DFT results

W<sub>4</sub>Se<sub>7</sub>S (space group Cm) by PBE+D3(BJ) → V/N 19.6 Å³ per atom
niobium molybdenum nitride NbMo<sub>2</sub>N<sub>3</sub> (space group P-6m2) by PBEsol → V/N 10.0 Å³ per atom
CdZnSSe (space group P3m1), biaxially strained by -1.5% in the (11-20) plane by LDA → V/N 22.5 Å³ per atom
BaBSiH (space group P3m1) by PET-OMat-S (machine-learned potential) → V/N 16.3 Å³ per atom
Ni<sub>3</sub>GeSi<sub>2</sub> (space group Pmm2), biaxially strained by -1% in the (001) plane by PBE → V/N 12.1 Å³ per atom
potassium copper bismuth iodide K<sub>2</sub>CuBiI<sub>6</sub> (space group Fm-3m) by PBEsol → V/N 39.3 Å³ per atom
BiSbSeTe<sub>2</sub> (space group P2<sub>1</sub>/m) by LDA → V/N 30.4 Å³ per atom
Ge<sub>2</sub>Sb<sub>2</sub>Te<sub>5</sub> (space group Cm) by PBE → V/N 33.0 Å³ per atom
cubic perovskite PbTiO<sub>3</sub>, relaxed from Pmmm by PBE → V/N 12.5 Å³ per atom [measured: PbTiO3 (P4mm): volume = 12.67 Å³/atom (158 K, diffraction)]
lead tin selenide Pb<sub>2</sub>SnSe<sub>3</sub> (space group I4/mmm) by PBE → V/N 29.2 Å³ per atom
Ga3AlO6 (space group Cm) by PBEsol → V/N 10.2 Å³ per atom
SrC<sub>2</sub>-I, uniaxially strained by +1% along [001] by PBE → V/N 19.4 Å³ per atom [measured: unstrained SrC2 (I4/mmm): volume = 19.09 Å³/atom (diffraction)]
Fe6Co5Ni (space group Cmmm), +1% biaxial strain in the (001) plane by EAM (force field) → V/N 11.4 Å³ per atom
6H-ZnS, biaxially strained by -0.8% in the (0001) plane by Stillinger-Weber (force field) → V/N 19.6 Å³ per atom [measured: unstrained ZnS (8-layer polytype, P63mc): volume = 19.71 Å³/atom (diffraction)]
Cd<sub>5</sub>Se<sub>2</sub>Te<sub>3</sub> (space group Cm) by SevenNet-0 (machine-learned potential) → V/N 33.7 Å³ per atom
Pb2SiN2Cl2 (space group C2/m), at 4 GPa by rVV10 → V/N 19.5 Å³ per atom
TaNbCN (space group Cm), uniaxially strained by -1.2% along [100] by PET-MAD-S 1.6 (machine-learned potential) → V/N 11.1 Å³ per atom
wurtzite BAs (space group P6<sub>3</sub>mc), biaxially strained by +1.2% in the (0001) plane by MACE-MPA-0 (machine-learned potential) → V/N 14.3 Å³ per atom [measured: unstrained BAs (F-43m): volume = 13.63 Å³/atom (diffraction)]
Na<sub>4</sub>TeO<sub>5</sub> (space group P-1) by PET-OMat-S+D3(BJ) (machine-learned potential) → V/N 12.2 Å³ per atom [measured: volume = 11.88 Å³/atom (diffraction)]
titanium niobium sulfide TiNbS<sub>4</sub> (space group P2<sub>1</sub>/c) by PBEsol → V/N 18.5 Å³ per atom
SbSI (space group Pnma) by PET-OMAD-S+D3(BJ) (machine-learned potential) → V/N 26.3 Å³ per atom [measured: volume = 29.49 Å³/atom (diffraction)]
Ba7CaSn8O24 (space group Pm-3m) by rigid-ion Morse (force field) → V/N 13.9 Å³ per atom
HfZr intermetallic (space group P-6m2), biaxially strained by +2% in the (0001) plane by PBEsol → V/N 22.6 Å³ per atom
TiMo3N4 (space group P-6m2) by PBEsol → V/N 9.7 Å³ per atom
zirconium vanadium selenide ZrVSe<sub>4</sub> (space group Pc) by PBEsol → V/N 21.2 Å³ per atom
titanium vanadium silicide TiVSi<sub>2</sub> (space group Pmm2), biaxially strained by +1.2% in the (010) plane by PBE → V/N 14.0 Å³ per atom
LaB2 (space group I4/mmm) by PET-OMat-S (machine-learned potential) → V/N 19.1 Å³ per atom
SnGe<sub>4</sub>SSe<sub>4</sub> (space group C2/m), biaxially strained by +1% in the (001) plane by PET-OMAD-S (machine-learned potential) → V/N 22.2 Å³ per atom
B20 NiSi (space group P213) by MACE-MPA-0 (machine-learned potential) → V/N 11.2 Å³ per atom [measured: NiSi (Pnma): volume = 12.10 Å³/atom (diffraction)]
Zr<sub>5</sub>SiN<sub>8</sub> (space group I-4) by PBE → V/N 13.6 Å³ per atom
InGaAsSb (space group R3m), under 4 GPa by PBE → V/N 27.7 Å³ per atom
Si<sub>3</sub>Sn (space group Fm-3m) by PBE → V/N 18.3 Å³ per atom